Computed values

At the DFT-r2SCAN level, RuPd3Ir2Si3 [No. 38] shows an average volume per atom of 14.1 Å3/atom.
According to DFT (LDA), cubic CsPbCl3 [Pm-3m] (+2% uniaxial strain along [110]) has an average volume per atom of 33.4 Å3/atom. As measured, unstrained CsPbCl3 (Pm-3m) has a volume of 35.22 Å³/atom (diffraction).
According to r2SCAN+rVV10, NbW3Se5Te3 [No. 156] (+3% uniaxial strain along [0001]) has an average volume per atom of 23.4 Å3/atom.
At the DFT-PBEsol level, NbSn [No. 198] shows an average volume per atom of 19.6 Å3/atom.
According to DFT-r2SCAN, Ga5PAs4 [No. 44] has an average volume per atom of 22.2 Å3/atom.
According to DFT-r2SCAN, Ti7Te [No. 225] (at 3 GPa) has an average volume per atom of 17.0 Å3/atom.
At the DFT-r2SCAN level, In3Ga4Sb4As3 [No. 160] (+1.2% biaxial strain in the (0001) plane) shows an average volume per atom of 29.4 Å3/atom.
According to SevenNet-l3i5 (machine-learned potential), LaRu2FeO6 [No. 146] (+1.2% biaxial strain in the (0001) plane) has an average volume per atom of 12.0 Å3/atom.
According to HSE06+D3, Ga7AlSe5S3 [No. 156] has an average volume per atom of 24.0 Å3/atom.
According to PET-OMat-S (machine-learned potential), Ti2SnN [P63/mmc] has an average volume per atom of 14.6 Å3/atom.
At the DFT-PBEsol level, Ba2Pt4GeSb3 [P-4m2] shows an average volume per atom of 22.9 Å3/atom.
According to MACE-MPA-0 (machine-learned potential), Rh2Co [No. 12] (-1.5% uniaxial strain along [010]) has an average volume per atom of 13.2 Å3/atom.